Simulation summary

PBE gives Cu3Ir [Cmmm] an electronic DOS in a window of about ±0.2 eV centered on the Fermi energy of 0.669 states/eV per atom and an average electron speed at the Fermi level of 3.920 10⁵ m/s.

vdW-DF-C09 predicts that Bh CoPt (at 8 gigapascals) has an electronic DOS in a window of about ±0.2 eV centered on the Fermi energy of 0.965 states/eV per atom, an average electron speed at the Fermi level of 3.714 10⁵ m/s, a spin polarization near the Fermi level of -63.39 % and a largest on-site spin moment of 1.821 μB. As measured, CoPt (P4/mmm) has an ordered moment of 1.7 μB (for Co, on a powder).

PBE+D3(BJ) gives ordered In2S1.5Te1.5 [R3m] an electronic DOS in a window of about ±0.2 eV centered on the Fermi energy of 0.318 states/eV per atom.

rSCAN gives ε-Ag3Sn [Pmmn] (+0.8% biaxial strain in the (010) plane) an electronic DOS in a window of about ±0.2 eV centered on the Fermi energy of 0.268 states/eV per atom.

PBEsol predicts that CsCl-type rhodium aluminide has an electronic DOS in a window of about ±0.2 eV centered on the Fermi energy of 0.266 states/eV per atom, an average electron speed at the Fermi level of 5.692 10⁵ m/s, a Hill shear modulus of 100.3 GPa, a Hill-averaged Young's modulus of 260.2 GPa, an elastic stiffness constant C11 of 315.5 GPa and an elastic stiffness constant C12 of 162.3 GPa.

r²SCAN predicts that Ta3W2 [Fmmm] (under uniaxial strain of -2% in the [100] direction) has an electronic DOS in a window of about ±0.2 eV centered on the Fermi energy of 0.828 states/eV per atom, an E_strained − E_unstrained of 5.537 meV per atom and a uniaxial stress (+ tensile, − compressive) of -5.319 GPa.

AM05 predicts that CGeSiSn [Cm] (at 5 gigapascals) has an electronic DOS in a window of about ±0.2 eV centered on the Fermi energy of 0.324 states/eV per atom.

LDA (VWN)+SOC predicts that AlCuPtRh [F-43m] has an electronic DOS in a window of about ±0.2 eV centered on the Fermi energy of 0.691 states/eV per atom and an average electron speed at the Fermi level of 3.720 10⁵ m/s.

PBEsol gives α-Ti [P63/mmc] (+1.5% uniaxial strain along [0001]) an electronic DOS in a window of about ±0.2 eV centered on the Fermi energy of 1.080 states/eV per atom, an average electron speed at the Fermi level of 2.718 10⁵ m/s, an E_strained − E_unstrained of 1.700 meV per atom and a uniaxial stress (+ tensile, − compressive) of 2.202 GPa.

PBEsol gives alpha-manganese monoarsenide an electronic DOS in a window of about ±0.2 eV centered on the Fermi energy of 0.713 states/eV per atom, an average electron speed at the Fermi level of 3.542 10⁵ m/s, a spin polarization near the Fermi level of -14.52 % and a largest on-site spin moment of 2.448 μB. When MnAs (P63/mmc) is measured, the ordered moment is 2.7 μB (powder, for Mn, 293 K, form factor extrapolated to H = 0, neutron diffraction).

PBE gives Al2B6Ru [R-3m] an electronic DOS in a window of about ±0.2 eV centered on the Fermi energy of 0.444 states/eV per atom.

WC predicts that LaMn2Ni3 [P6/mmm] has an electronic DOS in a window of about ±0.2 eV centered on the Fermi energy of 0.820 states/eV per atom, a spin polarization near the Fermi level of -11.76 % and a largest on-site spin moment of 2.941 μB.

PBE gives IrO4W [P-6m2] an electronic DOS in a window of about ±0.2 eV centered on the Fermi energy of 0.959 states/eV per atom.

LDA predicts that PtTe [R-3m] (under uniaxial strain of +1% in the [1-100] direction) has an electronic DOS in a window of about ±0.2 eV centered on the Fermi energy of 0.492 states/eV per atom, an average electron speed at the Fermi level of 7.813 10⁵ m/s, an E_strained − E_unstrained of 0.588 meV per atom and a uniaxial stress (+ tensile, − compressive) of 0.812 GPa.

GFN1-xTB (tight binding) gives GeSi3C4 [Cm] an electronic DOS in a window of about ±0.2 eV centered on the Fermi energy of 0.239 states/eV per atom.

r²SCAN gives AlCu [Pmmn] (biaxial ε_∥ = +2.4%, (010) plane) an electronic DOS in a window of about ±0.2 eV centered on the Fermi energy of 0.249 states/eV per atom, an average electron speed at the Fermi level of 8.520 10⁵ m/s and a mean biaxial stress (tension positive) of 3.332 GPa.